First-principles data

We ran HSE06 on monoclinic Bi14Mo5O36 (C2, no. 5) and found that its calculated E_g (direct) is 3.66 eV, its bandgap calculated with spin–orbit coupling (SOC) is 3.49 eV and its calculated E_g^dir (with SOC) is 3.52 eV.
We ran r2SCAN+rVV10 on K2MgBr6 (C2/m) and found that its Mg quadrupolar coupling constant C_Q (absolute value) is 11.8 MHz and its position of the highest-frequency peak in the magnesium NQR spectrum is 3.36 MHz.
When hexagonal SrPdAg4 (P-6m2, no. 187) is calculated with r2SCAN, the average Bader volume per Sr atom is 19.7 Å3, the average Bader volume per Pd atom is 21.4 Å3 and the average Bader volume per Ag atom is 21.0 Å3.
We ran r2SCAN+rVV10 on CuHTe (P-1) and found that its density of states at the Fermi level is 0.22 per eV per atom.
When C14H18O2 (P-1) is calculated with r2SCAN+rVV10, the average C Bader charge is 0.12 e, the average H Bader charge is 0.04 e and the average O Bader charge is -1.21 e.
When hexagonal TbCuGe (P6_3mc, no. 186) is calculated with r2SCAN, the plasma frequency ω_p is 2.57 eV, the √⟨v_F²⟩ is 4.87 ×10⁵ m/s, the product of electrical resistivity ρ and carrier mean free path λ is 41.8 ×10⁻¹⁶ Ω m², the minimum plasma frequency is 1.63 eV, the maximum plasma energy ħω_p is 2.92 eV and the best-axis ρλ is 32.6 ×10⁻¹⁶ Ω m².
We ran r2SCAN+U on triclinic FeV5(PO4)6 (P1, no. 1) and found that its n(Fe 3d) per atom summed over filled states is 5.6, its occupied Fe 3d band center relative to the valence band maximum is -7.17 eV, its n(V 3d) per atom summed over filled states is 3.0, its occupied V 3d band center relative to the valence band maximum is -2.78 eV, its n(P 3p) per atom summed over filled states is 1.0 and its occupied P 3p band center relative to the valence band maximum is -6.91 eV.
When orthorhombic Fe5Sn (Cmmm, no. 65) is calculated with r2SCAN, the hyperbolic bandwidth is 0.00 eV and the mean interband ε″ (800–2500 nm) is 26.
We ran r2SCAN shifted to the HSE06 gap on monoclinic gallium tantalate (C2/m, no. 12) and found that its n (E ∥ b, λ = 589 nm) is 1.95, its refractive index n_a at 589 nm is 1.99 and its refractive index at 589 nm normal to the ab plane is 2.00.
When tetragonal ScFeRu2C (P4/mmm, no. 123) is calculated with r2SCAN, the V_zz(Sc) is -1.53 ×10²¹ V/m², the EFG asymmetry (Sc) is 0.00, the Sc quadrupolar coupling constant C_Q (absolute value) is 8.11 MHz, the position of the highest-frequency peak in the scandium NQR spectrum is 1.74 MHz, the V_zz(Fe) is -13.5 ×10²¹ V/m² and the EFG asymmetry (Fe) is 0.00.
We ran r2SCAN on monoclinic Nb3VMo (C2/m, no. 12) and found that its rigidity modulus is 58.5 GPa, its Young's modulus is 158 GPa, its Poisson's ratio (μ) is 0.35, its volumetric mass density is 8.43 g cm⁻³, its inverse volume compressibility is 174 GPa and its elastic anisotropy (universal index) is 0.63.
We ran r2SCAN+U on Li6CoBr6Cl2 (R-3m) and found that its m*_DOS (electrons) is 17 mₑ, its effective density of states in the conduction band at room temperature is 1.7e+21 per cm³, its splitting between the lowest CB and the next like-spin CB is 0.44 eV, its valence-band hole effective mass is 1.8 mₑ, its hole density-of-states effective mass is 2.7 mₑ and its valence-band effective DOS at room temperature is 1.1e+20 per cm³.
When tetragonal SrAg2GaS4 (I-42m, no. 121) is calculated with r2SCAN, the hyperbolic bandwidth is 0.00 eV and the mean interband ε″ (800–2500 nm) is 5.2.
When tetragonal Ba2NpMoO6 (I4/m, no. 87) is calculated with r2SCAN+U, the magnetic moment is 0.00 μB/atom.
When monoclinic CsMnP2S7 (C2, no. 5) is calculated with r2SCAN+rVV10, the μ_0M_s is 0.17 T and the spin polarization at the Fermi level is 100 %.
We ran HSE06 on hexagonal Na5Pu3O12 (P-62m, no. 189) and found that its calculated energy gap is 0.00 eV.
We ran HSE06 on PtCr2O6 (Pnnm) and found that its calculated E_g (direct) is 1.05 eV.
We ran r2SCAN on tetragonal LaRh2SnAs (P4/nmm, no. 129) and found that its unscreened intraband plasma energy is 3.56 eV, its smallest principal Drude plasma energy ħω_p is 3.03 eV, its lowest plasmon excitation energy is 14.92 eV, its solar absorptance α_s (opaque) is 47 %, its luminous transmittance of a 10 nm thick film is 31 % and its hyperbolic bandwidth is 0.00 eV.
We ran r2SCAN on orthorhombic YbMn6Ge6 (Amm2, no. 38) and found that its largest magnetic moment from the spin density integrated over an atomic sphere is 3.34 μB. In experiments on YbMn6Ge6 (P6/mmm), the ordered moment is 1.78 μB (for Mn, 300 K, neutron powder diffraction).
We ran r2SCAN on BaRuGa2Al (P4/mmm) and found that its n(Ba 5p) per atom summed over filled states is 5.9, its normalized first moment of the occupied Ba 5p projected density of states about E_F is -14.00 eV, its n(Ru 4d) per atom summed over filled states is 7.6, its normalized first moment of the occupied Ru 4d projected density of states about E_F is -3.10 eV, its n(Ga 4s) per atom summed over filled states is 1.3 and its normalized first moment of the occupied Ga 4s projected density of states about E_F is -6.48 eV.
We ran r2SCAN on monoclinic La4RuPt (C2/c, no. 15) and found that its unscreened intraband plasma energy is 2.13 eV, its smallest principal Drude plasma energy ħω_p is 2.07 eV, its lowest plasmon excitation energy is 10.86 eV, its solar absorptance α_s (opaque) is 47 %, its luminous transmittance of a 10 nm thick film is 30 % and its hyperbolic bandwidth is 0.00 eV.
When tetragonal V5Mo4Re (P4/mmm, no. 123) is calculated with r2SCAN, the V–Re nearest-neighbor distance is 2.63 Å and the V–Mo nearest-neighbor distance is 2.64 Å.
When La2Ni3PtGe4 (P-4m2) is calculated with r2SCAN, the Ni–Ge nearest-neighbor distance is 2.41 Å, the Pt–Ge nearest-neighbor distance is 2.52 Å and the La–Ge nearest-neighbor distance is 3.19 Å.
When tetragonal Fe2AuAl (I4/mmm, no. 139) is calculated with r2SCAN, the reflectance at 450 nm is 48 %, the reflectance at 550 nm is 56 %, the reflectance at 633 nm is 62 % and the reflectance at 650 nm is 63 %.